Simulation summary

Q: What does PBEsol give for cubic RbAg3Cl4 (#221)?
A: The average volume per atom is 23.4 Å³/atom.

Task: estimate the PBEsol result for wurtzite AlN (#186) (under biaxial strain of -1% in the (0001) plane).
Answer: average volume per atom 10.3 Å³/atom
Experiment gives unstrained AlN (P63mc) a volume of 10.43 Å³/atom (diffraction).

Q: What does PET-OMat-S (machine-learned potential) give for rhombohedral AlBN2 (#160) (under biaxial strain of +1.5% in the (0001) plane)?
A: The average volume per atom is 8.5 Å³/atom.

Task: estimate the SCAN result for diamond-cubic Ge (Fd-3m) (at 2 GPa).
Answer: average volume per atom 22.2 Å³/atom
In the lab, Ge (Fd-3m) at ambient pressure shows a volume of 22.64 Å³/atom (298 K, diffraction).

Q: What does PBEsol give for antifluorite Li2Se (#225) (at 3 GPa)?
A: The average volume per atom is 16.2 Å³/atom.
In experiments on Li2Se (Fm-3m) at ambient pressure, the volume is 18.05 Å³/atom (diffraction).

Task: estimate the PBEsol result for wurtzite ZnO (P63mc) (+0.75% uniaxial strain along [0001]).
Answer: average volume per atom 11.8 Å³/atom
When unstrained ZnO (P63mc) is measured, the volume is 11.90 Å³/atom (293 K, diffraction).

Task: estimate the optB88-vdW result for trigonal AuCuAl2 (#156).
Answer: average volume per atom 15.8 Å³/atom

Q: What does AM05 give for tetragonal CaIrSi3 (#107)?
A: The average volume per atom is 17.0 Å³/atom.

Task: estimate the PBEsol result for rhombohedral ordered Zn0.5Cd0.5CO3 (#148).
Answer: average volume per atom 10.4 Å³/atom

Task: estimate the r²SCAN result for cubic Li2AlZn (#216) (superlattice period 1 + 1).
Answer: average volume per atom 14.7 Å³/atom

Q: What does PBEsol give for L21 ZrNi2Al?
A: The average volume per atom is 13.9 Å³/atom.

Task: estimate the rev-vdW-DF2 result for matlockite-type BaFI (P4/nmm).
Answer: average volume per atom 29.0 Å³/atom
When it is measured, the volume is 28.74 Å³/atom (diffraction).

Q: What does PBEsol give for Ti2AgAl (P3m1)?
A: The average volume per atom is 16.4 Å³/atom.

Q: What does PBEsol give for hexagonal LaIr3B2 (#191)?
A: The average volume per atom is 13.6 Å³/atom.
Experiment gives it a volume of 13.82 Å³/atom (diffraction).

Task: estimate the PET-OMAD-S (machine-learned potential) result for cubic ordered CdSe0.75S0.25 (#215).
Answer: average volume per atom 27.3 Å³/atom

Task: estimate the PET-MAD-S 1.6 (machine-learned potential) result for cubic Ta (#229) (under biaxial strain of +0.5% in the (001) plane).
Answer: average volume per atom 18.2 Å³/atom
In experiments on unstrained Ta (Im-3m), the volume is 18.06 Å³/atom (diffraction).